Computed values

| crystal | space group | system | theory | remark | result | experiment |
|---|---|---|---|---|---|---|
| triclinic NaLi3InVO6 | P1 | - | PBE+U | doubtful | directionally averaged hole effective mass (harmonic mean) 6.401 m_0 | - |
| triclinic Cd6Se5Te | P1 | neutral vacancy on the Se sublattice (V_{Se}) (site 5 of 5), 24-atom simulation cell, with respect to the elemental phases | PBEsol | - | formation energy E_f 2.74 eV | - |
| HfZrS4 | P2/m | sheet, 3 layers | GLLB-SC | - | calculated smallest valence-to-conduction band gap at the same k-point 2.077 eV | - |
| SnGe3S2Se6 | - | isolated sheet | PBE | doubtful: it includes the strain energy of another functional's geometry | formation energy from the elements -0.18 eV atom⁻¹ | - |
| epsilon-Cu3Sn | Pmmn | (100) surface, 8.5 Å film | LDA | doubtful: it includes the strain energy of another functional's geometry | γ_surf 1.52 J/m² | - |
| rucklidgeite (PbBi2Te4) | - | isolated sheet, 2-layer stack | rev-vdW-DF2 | - | ionization potential (IP) 5.21 eV | - |
| hexagonal magnesium sulfide | P6_3mc | neutral vacancy on the Mg sublattice (V_{Mg}) (site 3 of 4), 64-atom supercell | r²SCAN | - | total magnetization of the cell 2 μ_B; largest local spin magnetic moment μ_spin 0.412 μ_B | - |
| CrSeTe | P3m1 | sheet, 3 layers | rev-vdW-DF2 | - | electronic density of states near the Fermi level (within about 0.2 eV) 0.538 states/eV per atom; degree of spin polarisation around E_F 63.69 %; largest local spin magnetic moment μ_spin 2.596 μ_B | - |
| Ti4CN3 | P-3m1 | neutral C vacancy, 32-atom cell | PBEsol | - | average displacement of first-nearest-neighbor atoms away from the defect site 0.055 angstrom; maximum host-atom displacement 0.056 angstrom | - |
| trigonal In2GaAs2Sb | P3m1 | (11-20) face, 8.6-Å-thick slab | r2SCAN+D4 | doubtful: it includes the strain energy of another functional's geometry | γ_surf 0.52 J/m² | - |
| orthorhombic CoNiF4 | Cmmm | neutral vacancy on the F sublattice (V_{F}) (next to 1 Co and 2 Ni), 24-atom supercell | PBE | - | total magnetization of the cell 4.969 μ_B; largest local spin magnetic moment μ_spin 2.591 μ_B | - |
| D03 triiron aluminide | - | (110) face, 8.1-Å-thick slab | LDA | - | WF 5.01 eV | - |
| zinc-blende aluminum arsenide | F-43m | - | GFN1-xTB (tight binding) | - | V/N 21.7 A^3/atom | volume 22.67 Å³/atom (diffraction) |
| CrCoS2Br2 | - | sheet | HSE03 | - | calculated band gap 1.20 eV | - |
| δ-TiH2 | Fm-3m | (110) surface, 7.8 Å film | PBE | - | z_max − z_min of the slab's atomic positions 6.393 angstrom; shortest interatomic distance d_min 1.795 angstrom | - |
| Co5Pd | R32 | Ru substituting for Co (next to 9 Co and 3 Pd), 1 in 20 | PBEsol | - | electronic density of states near the Fermi level (within about 0.4 eV) 1.036 states/eV per atom; degree of spin polarisation around E_F -45.15 %; total magnetization of the cell 33.24 μ_B; largest local spin magnetic moment μ_spin 1.766 μ_B | - |
| rhombohedral Cd2HgZn2S5 | R3m | (11-20) face, 4.0-Å-thick slab | r²SCAN | - | electron affinity 3.72 eV | - |
| tetragonal Ni2Zn2SbAs | P4mm | - | PBEsol | - | electronic density of states near the Fermi level (within about 0.4 eV) 0.397 states/eV per atom | - |
| pyrite iridium oxide | - | (110) face, 8.6-Å-thick slab | r²SCAN | - | mean nearest-neighbour distance 1.945 angstrom; z_max − z_min of the slab's atomic positions 8.255 angstrom; shortest interatomic distance d_min 1.897 angstrom | - |
| orthorhombic SnSiO4 | C222_1 | - | r²SCAN | doubtful: it includes the strain energy of another functional's geometry | formation energy from the elements -2.24 eV atom⁻¹ | - |
| 3C-aluminum nitride | - | (110) face, 18.6-Å-thick slab | r2SCAN+rVV10 | - | γ_surf 2.72 J/m² | - |
| triclinic Bi2Sb4Te9 | P-1 | I incorporated on the Te sublattice (I_{Te}) (site 3 of 5), on 1 of 18 sublattice sites | PBE+D3(BJ) | - | calculated E_LUMO − E_HOMO 0.000 eV | - |
| monoclinic SiGe | C2/c | (001) face, H-capped slab of thickness 11.1 Å | PBEsol | - | electron affinity 3.74 eV | - |
| monoclinic Co6Pd | C2/m | (100) face, 3.9-Å-thick slab | PBEsol | - | γ_surf 3.00 J/m² | - |